Crystal, Symmetry, System, Theory, Remark, Result, measured
Ga₃PAs₂, "Pmn2₁, #31", "(100) face, 4.0 Å film", GGA-PBEsol, -, E_vac − E_VBM 5.34 eV, -
lautite (CuAsS), -, "(100) face, 22.3 Å film", MACE-MPA-0 (machine-learned potential), -, specific surface energy 0.35 J/m2, -
rutile (titanium dioxide), -, "(001) face, 7.4 Å film", revPBE, -, electron affinity χ 3.93 eV, "TiO2 (rutile, P42/mnm): electron affinity 3.9 eV (approximate)"
V₂YLaO₈, "I4̄m2, #119", -, GGA-PBEsol, -, electron effective mass m* 1.14 m₀, -
AuGa, Pnma, "(100) surface, 12.4 Å film", r2SCAN meta-GGA, -, calculated energy gap 0.00 eV, "bulk AuGa (Pnma): band gap 0 eV (a metal, no gap)"
indium(III) bromide, "C2/m, #12", "two-dimensional (2D) nanosheet, 2 layers", PBE+D3(BJ), -, ⟨d_NN⟩ 2.710 Å; distance between the outermost atomic planes 9.519 Å; mean spacing of neighbouring layers 6.379 Å, -
Ti₂TaBa₃O₉, "Cmmm, #65", "neutral V(Ba) defect (site 1 of 2), 30-atom cell, from the pure elements", GGA-PBE, doubtful: it includes the strain energy of another functional's geometry, E_form 3.40 eV, -
ordered MoSSe₀.₂₅Te₀.₇₅, "P3m1, #156", "neutral V(Te) defect (site 2 of 3), 36-atom cell, from the pure elements", optB86b-vdW, doubtful: it includes the strain energy of another functional's geometry, E_form 1.62 eV, -
ordered ZnS₀.₆Te₀.₁Se₀.₃, "P1, #1", -, PET-OMat-S+D3(BJ) (machine-learned potential), -, compression modulus 68 GPa, -
B1 lead sulfide, -, "(110) face, 8.3 Å film", HSEsol, -, electron affinity χ 3.20 eV, PbS (Fm-3m): electron affinity 4.6 eV (300 K)
θ-CuAl₂, "I4/mcm, #140", "(100) face, 11.9 Å film", AM05, -, vacuum work function 4.18 eV, -
AlY₃N₄, "P4̄3m, #215", "neutral V(N) defect, 32-atom cell", mBJ, -, net spin magnetic moment per cell 0.994 μB; largest local spin magnetic moment μ_spin 0.053 μB, -